formula	symmetry	system	theory	remark	result	experiment
elpasolite cesium lithium lanthanum chloride	Fm3̄m	fixed Cs₂LiYCl₆ cell	HSE06@PBE	doubtful	calculated band gap 8.4 eV	-
disilver carbonate (Ag₂CO₃)	P2₁/m	(100)-plane biaxial strain: +3%	GGA-PBEsol	-	volume 13 Å³ per atom	unstrained Ag2CO3 (P21/m): volume 12.57 Å³/atom (diffraction)
15R-zinc monosulfide	-	-	PBE+D3(BJ)	-	calculated smallest direct gap 2.401 eV	ZnS (sphalerite, F-43m): band gap 3.6 eV
CoRu₂Si₆	Immm	-	MACE-MPA-0 (machine-learned potential)	-	shear modulus (Hill average) 59.50 GPa; Young's modulus (Hill average) 160.4 GPa; Poisson's ratio (Hill average) 0.348; longitudinal speed of sound in a polycrystal 6.750 km/s; transverse speed of sound in a polycrystal 3.261 km/s; elastic Debye temperature 451.0 K	-
GdTaO4	P2/c	-	PBE+U	-	volume 13 Å³ per atom	volume 12.61 Å³/atom (diffraction)
wurtzite SiGe	P6₃mc	-	optB88-vdW	doubtful: it includes the strain energy of another functional's geometry	energy relative to the C2/m structure 26.40 meV/atom	-
TaW₆	C2/m	(001)-plane biaxial strain: -1.2%	GFN1-xTB (tight binding)	-	energy relative to the unstrained cell 7.635 meV/atom; mean in-plane stress, positive in tension -6.424 GPa	-
Ge₃Sn₂C₃	P3m1	under uniaxial strain of +3.6% in the [0001] direction	rev-vdW-DF2	-	lattice constant a 3.001 Å; lattice constant c 17.39 Å; density 6.015 g/cm³; mean distance to the nearest neighbour 2.071 Å; shortest distance from Sn to its first shell of neighbours 2.224 Å; longest distance from Sn to its first shell of neighbours 3.001 Å	-
Cd3ZnSSe3	Cm	+1% biaxial strain in the (001) plane	PET-OMAD-S (machine-learned potential)	-	volume 26 Å³ per atom	-
carborundum (SiC)	Pmm2	-	SevenNet-0 (machine-learned potential)	-	volume 11 Å³ per atom	SiC (R3m): volume 10.33 Å³/atom (diffraction)
La₄N₂O₃	Pnnm	-	GGA-PBE	-	electron effective mass 0.71 electron masses	-
WMoSe₄	-	freestanding sheet, biaxially strained in plane by +2.4%	HSE06@PBE	doubtful: the step to a band edge, which was taken from another method's bands, may not hold here	ionization energy 5.4 eV	-